Calculated properties

| crystal | symmetry | case | method | result | experiment |
|---|---|---|---|---|---|
| Mo | - | - | DFT-PBE | DOS near EF (about ±0.4 eV) 0.653 states/eV per atom | - |
| CdCl2 | R-3m | +1.2% biaxial strain in the (0001) plane | PBE+D3(BJ) | calculated Eg 3.36 eV | unstrained CdCl2 (R-3m): band gap 6.4 eV (single crystal, near-normal-incidence reflectance) |